SevenNet-0 (machine-learned potential) gives GeWO5 in Pmc21 an average volume per atom of 15 Å3/atom. Measurements on WS2 (P63/mmc) find a volume of 17.68 Å³/atom (diffraction). PET-OMat-S+D3(BJ) (machine-learned potential) predicts that tungsten disulfide (WS2) in P63/mmc, #194 has an average volume per atom of 18 Å3/atom. EAM (force field) predicts that Co3NiAg4Cu8 in P3m1 has an average volume per atom of 13 Å3/atom. Stillinger-Weber (force field) gives CdZnTe2 in P3m1 an average volume per atom of 31 Å3/atom. DFT-PBE gives TaVN2 in P-6, #174 an average volume per atom of 11 Å3/atom. DFT-PBEsol predicts that AlInGa2As4 in Pm, #6 has an average volume per atom of 24 Å3/atom. DFT-PBE predicts that Mg2Zn2S3Te in Amm2, #38 has an average volume per atom of 24 Å3/atom. PBE+U+D3(BJ) gives Hf3TiO8 in Immm, #71 an average volume per atom of 12 Å3/atom. r²SCAN+rVV10 gives Al5P2As3 in R3m, #160 an average volume per atom of 22 Å3/atom. PET-OMAD-S (machine-learned potential) gives Ba3NBi in P63/mmc an average volume per atom of 33 Å3/atom. DFT (r2SCAN) gives LaIrGe3 in I4mm an average volume per atom of 20 Å3/atom. DFT-PBEsol predicts that In2AlNP2 in P3m1, #156 has an average volume per atom of 20 Å3/atom.